{"compound": "orthorhombic MgY2Rh2", "space_group": "Immm", "system": "pressure: 3 GPa", "method": "r2SCAN meta-GGA", "volume [Å3/atom]": 20}
{"compound": "monoclinic Co2SbAsS2", "space_group": "P21", "system": "uniaxially strained by +1% along [001]", "method": "GGA-PBEsol", "volume [Å3/atom]": 15}
{"compound": "tetragonal MgAg2SnS4", "space_group": "I-4", "method": "PET-OMAD-S (machine-learned potential)", "volume [Å3/atom]": 23}
{"compound": "tetragonal Ag2AuAsSe4", "space_group": "I-4", "method": "HSE06 hybrid DFT", "volume [Å3/atom]": 26}
{"compound": "triclinic KAgMgSeS", "space_group": "P-1", "method": "SOGGA", "volume [Å3/atom]": 25}
{"compound": "delafossite PdCoO2", "space_group": "R-3m", "system": "uniaxially strained by +0.5% along [0001]", "method": "GGA-PBEsol", "volume [Å3/atom]": 10}
{"compound": "TaNbCo3Cu", "space_group": "R3m", "method": "r2SCAN meta-GGA", "volume [Å3/atom]": 13}
{"compound": "rhombohedral Zr2Au3In2", "space_group": "R-3m", "method": "BEEF-vdW", "volume [Å3/atom]": 23}
{"compound": "tetragonal CaSiN2 (calcium silicon nitride)", "space_group": "I-42d", "experimental value": "CaSiN2 (Pbca): volume = 12.11 Å³/atom (150 K, diffraction)", "method": "DFT-LDA", "volume [Å3/atom]": 12}
{"compound": "GeS2", "space_group": "P21/c", "experimental value": "GeS2 (I-42d): volume = 22.88 Å³/atom (diffraction)", "method": "r2SCAN+D3(BJ)", "volume [Å3/atom]": 24}
{"compound": "tetragonal MnGaGe", "space_group": "P4/nmm", "system": "-3.6% equibiaxial strain in (100)", "method": "GGA-PBEsol", "volume [Å3/atom]": 14}
{"compound": "tetragonal CaC4S4", "space_group": "I41/amd", "method": "r2SCAN+D3(BJ)", "volume [Å3/atom]": 23}
{"compound": "TaSi", "space_group": "I41/amd", "method": "PET-MAD-S 1.6 (machine-learned potential)", "remark": "doubtful: it relaxed to a cell whose proportions differ from the given one's by over 8%", "volume [Å3/atom]": 15}
{"compound": "orthorhombic ordered Mg0.5Zn0.5O", "space_group": "Pmn21", "system": "-0.8% equibiaxial strain in (001)", "method": "DFT-LDA", "volume [Å3/atom]": 12}
{"compound": "TaNbCuAl3", "space_group": "R3m", "system": "+1% uniaxial strain along [1-100]", "method": "PET-MAD-S 1.6 (machine-learned potential)", "volume [Å3/atom]": 15}
{"compound": "tetragonal SrYAl4", "space_group": "I-4m2", "method": "GGA-PBEsol", "volume [Å3/atom]": 24}
{"compound": "orthorhombic Sc2ZrMg", "space_group": "Pmmm", "method": "GGA-PBEsol", "volume [Å3/atom]": 23}
{"compound": "Ag2ZnSiO4", "space_group": "Pc", "system": "-1% uniaxial strain along [001]", "experimental value": "unstrained Ag2ZnSiO4 (Pc): volume = 12.98 Å³/atom (diffraction)", "method": "r2SCAN meta-GGA", "volume [Å3/atom]": 13}
{"compound": "RbAlPH", "space_group": "P63mc", "method": "WC", "volume [Å3/atom]": 21}
{"compound": "monoclinic Zn2CdHgS3Se", "space_group": "Pm", "system": "+1.2% equibiaxial strain in (001)", "method": "PET-OMAD-S (machine-learned potential)", "volume [Å3/atom]": 23}
{"compound": "rhombohedral Nb3W2", "space_group": "R-3m", "method": "HSE06 hybrid DFT", "volume [Å3/atom]": 17}
{"compound": "Y2CuAl", "space_group": "Fm-3m", "method": "MS0", "volume [Å3/atom]": 23}
{"compound": "tetragonal Sn3Si11", "space_group": "I-4m2", "method": "GGA-PBEsol", "volume [Å3/atom]": 23}
{"compound": "orthorhombic AgAlSeTe", "space_group": "I212121", "method": "GGA-PBEsol", "volume [Å3/atom]": 27}
{"compound": "monoclinic PoCl", "space_group": "C2/m", "system": "+0.75% equibiaxial strain in (001)", "method": "rVV10", "volume [Å3/atom]": 31}
{"compound": "monoclinic Ta6C5", "space_group": "C2/m", "system": "+2% equibiaxial strain in (001)", "method": "DFT-LDA", "volume [Å3/atom]": 12}
{"compound": "tetragonal VNO", "space_group": "I41md", "method": "GGA-PBEsol", "volume [Å3/atom]": 11}
{"compound": "tetragonal ScZrS", "space_group": "P4/nmm", "method": "SOGGA11", "volume [Å3/atom]": 21}
{"compound": "SiS2", "space_group": "I4/mcm", "experimental value": "SiS2 (I-42d): volume = 21.34 Å³/atom (diffraction)", "method": "r2SCAN+SOC", "volume [Å3/atom]": 18}
{"compound": "Sc3TlIn2Te6", "space_group": "C2/m", "method": "PET-OMat-S (machine-learned potential)", "volume [Å3/atom]": 32}
{"compound": "monoclinic Be2Ge2PBiAs2", "space_group": "C2", "method": "SCAN0", "volume [Å3/atom]": 20}
{"compound": "trigonal CaLaPtCu", "space_group": "P3m1", "method": "r2SCAN+SOC", "volume [Å3/atom]": 25}